First-principles data

MACE-MPA-0 (machine-learned potential) gives In3Ga2P3As2 (Imm2) a volume of 25.5 A^3/atom.

DFT (r2SCAN) predicts that triclinic CdMgGe2P3As (P1) has a volume of 22.9 A^3/atom.

optB88-vdW gives tetragonal HgAg2Se4 (I41/a) a volume of 24.4 A^3/atom.

r2SCAN+D3(BJ) gives tetragonal AlMg2NaS4 (I-42m) a volume of 22.2 A^3/atom.

hybrid DFT (HSE06) gives monoclinic Sn2HfGeO8 (P2/m) a volume of 11.4 A^3/atom.

In the lab, K3AuO (Pm-3m) shows a volume of 28.78 Å³/atom (diffraction). DFT (r2SCAN) gives cubic K3AuO (potassium auride oxide) (Pm-3m) a volume of 28.6 A^3/atom.

PET-OMat-S (machine-learned potential) predicts that orthorhombic InGa3NAs3 (Pmm2) has a volume of 21.5 A^3/atom.

MACE-MPA-0 (machine-learned potential) gives LaSc2N (R-3m) a volume of 20.3 A^3/atom.

In the lab, Bi2SrO6 (P-31m) shows a volume of 15.77 Å³/atom (diffraction). PET-OMat-S (machine-learned potential) predicts that trigonal Bi2SrO6 (P-31m) has a volume of 16.8 A^3/atom.

As measured, unstrained Ti (P63/mmc) has a volume of 17.66 Å³/atom (diffraction). SG4 gives omega-titanium ([1-100] axis strained uniaxially by -1.2%) a volume of 16.4 A^3/atom.

PET-OMat-S (machine-learned potential) predicts that Mg8In (I4/mmm) has a volume of 22.8 A^3/atom.

r2SCAN+SOC predicts that rhombohedral Al3GaSc2 (R-3m) has a volume of 17.7 A^3/atom.

DFT (PBEsol) gives MoZr2N (Immm) a volume of 16.2 A^3/atom.

DFT (LDA) predicts that monoclinic InAsS (P21/m) ([100] axis strained uniaxially by +1.6%) has a volume of 20.8 A^3/atom.

DFT (PBEsol) predicts that tetragonal CdNaKTe2 (I-4m2) has a volume of 32.6 A^3/atom.

r2SCAN+D3(BJ) gives monoclinic wolframite scandium niobate a volume of 11.5 A^3/atom.